{"formula": "BaSr4O5", "sg": "R-3m", "xc": "HSE", "calculated E_gap [eV]": 4.20}
{"formula": "LaBi3Ni4O12", "sg": "P1", "xc": "r2SCANh", "calculated E_gap [eV]": 0.73}
{"formula": "orthorhombic RuSi2", "sg": "Cmce, #64", "case": "start: r²SCAN", "xc": "GW (G0W0@r2SCAN)", "calculated E_gap [eV]": 1.01}
{"formula": "orthorhombic TbFeAl4", "sg": "Pmma, #51", "xc": "r²SCAN", "crystallographic density D_x [g/cm^3]": 5.21, "ΔE vs. competing phases [meV atom⁻¹]": 41, "N(E_F) [per eV per atom]": 0.38}
{"formula": "FePd5As", "sg": "P4/mmm", "case": "(113) surface", "xc": "r²SCAN", "work function Φ [eV]": 4.86}
{"formula": "B20 NiSi", "sg": "P213, #198", "xc": "r²SCAN", "calculated E_gap [eV]": 0.00, "observed": "NiSi (Pnma): band gap = 0 eV (a metal, no gap)"}
{"formula": "triclinic Hg2Mo2O7", "sg": "P-1, #2", "xc": "r²SCAN", "crystallographic density D_x [g/cm^3]": 7.05, "ΔE vs. competing phases [meV atom⁻¹]": -7, "energy of cohesion [eV/atom]": 4.55}
{"formula": "YMgCu4", "sg": "F-43m", "xc": "MS2", "crystallographic density D_x [g/cm^3]": 6.70, "N(E_F) [per eV per atom]": 0.42}
{"formula": "tetragonal spinel CuCr2O4", "xc": "r2SCAN+U+rVV10", "atomic volume [Å3/atom]": 10.1, "observed": "volume = 10.13 Å³/atom (295 K, diffraction)"}
{"formula": "monoclinic Mg2NbN3", "sg": "C2/c, #15", "xc": "HSE", "calculated minimum direct energy gap [eV]": 2.52}
{"formula": "BiTeSe4", "sg": "P2/m", "case": "(11-1) surface", "xc": "r2SCAN+rVV10", "work function Φ [eV]": 5.13}
{"formula": "triclinic Fe8O9", "sg": "P1, #1", "xc": "r2SCAN+U", "formation energy from the elements [eV/atom]": -1.47}
{"formula": "euclase (BeAlSiO4(OH))", "xc": "HSE", "calculated E_gap [eV]": 7.52}
{"formula": "Y3Os", "sg": "Pnma", "case": "(010) surface", "xc": "r²SCAN", "work function Φ [eV]": 2.72}
{"formula": "Ge(SeO3)2", "sg": "P21/c", "case": "(010) surface", "xc": "r²SCAN", "specific surface energy [J/m^2]": 0.69}
{"formula": "δ-MoN", "sg": "P63mc", "xc": "r²SCAN", "formation energy from the elements [eV/atom]": -0.51, "observed": "MoN (phase not stated): formation enthalpy = -0.363 eV/atom"}
{"formula": "orthorhombic K2CuAs", "sg": "Cmcm, #63", "xc": "r2SCAN+rVV10", "incompressibility [GPa]": 25}
{"formula": "rhombohedral CaZrN2", "sg": "R-3m, #166", "xc": "HSE", "calculated E_gap [eV]": 1.40}
{"formula": "hexagonal SrAgP", "sg": "P63/mmc, #194", "xc": "r2SCAN+rVV10", "magnetization M [μB per atom]": 0.00}
{"formula": "orthorhombic TeSeO4", "sg": "Ima2, #46", "xc": "r²SCAN", "magnetization M [μB per atom]": 0.00}
{"formula": "FeCoB2", "sg": "Pmc21", "xc": "r2SCAN+DMFT at 600 K with a fixed double counting, paramagnetic", "DMFT spectral gap in the paramagnetic state [eV]": 0.0, "maximum root-mean-square z component of the instantaneous local moment in DMFT [μ_B]": 1.80, "maximum persistent local magnetic moment along one axis in the paramagnetic state (DMFT) [μ_B]": 0.64}
{"formula": "monoclinic ScP5", "sg": "P21/m, #11", "xc": "AFQMC on cohesion (with the RPA's size correction)", "auxiliary-field QMC cohesive energy E_coh [eV/atom]": 4.10, "correlation share of E_coh [%]": 56}
{"formula": "monoclinic SrCrN2", "sg": "P21/c, #14", "xc": "PBE0", "atomic volume [Å3/atom]": 14.9}
{"formula": "Sm2Mn2Fe15", "sg": "R-3m", "xc": "PBEsol+DMFT at 600 K with a fixed double counting, paramagnetic", "remark": "4f levels left out; 4f moments left out", "DMFT spectral gap in the paramagnetic state [eV]": 0.0, "maximum root-mean-square z component of the instantaneous local moment in DMFT [μ_B]": 3.52, "maximum persistent local magnetic moment along one axis in the paramagnetic state (DMFT) [μ_B]": 3.28}